Computed values

When rhombohedral Bi2Se2Te (#160) is calculated with GFN1-xTB (tight binding), the relative energy vs. the R-3m polymorph is -3.18 meV per atom.

When SrAuCuGe2 (I-4m2) (+0.75% biaxial strain in the (001) plane) is calculated with HSE12, the average volume per atom is 20 Å³/atom.

We ran DFT-PBEsol on monoclinic MgCdHgMnO4 (#8) (lattice fixed to that of MgCdHgZnO4) and found that its net spin moment is 0.5 Bohr magnetons per atom.

We ran PET-OMat-S (machine-learned potential) on In2AlNSb2 (P3m1) and found that its bulk modulus B is 46 GPa.

We ran DFT-PBEsol on rhombohedral ordered Ba0.8Ca0.2Se (#166) and found that its average electron effective mass is 0.40 mₑ.

We ran r2SCAN-L on monoclinic SrSnSe2 (strontium tin selenide) (#8) and found that its average electron effective mass is 0.23 mₑ.

We ran DFT-r2SCAN on rutile tin dioxide (#136) (remark: without LO-TO splitting) and found that its highest optical phonon frequency at Γ is 765 1/cm. In the lab, SnO2 (P42/mnm) shows a highest zone-centre phonon of 781 cm⁻¹ (Raman).

We ran DFT-r2SCAN on rhombohedral intermetallic Li4CaBi2 (#166) and found that its hole effective mass m_h* harmonically averaged over directions is 0.217 mₑ.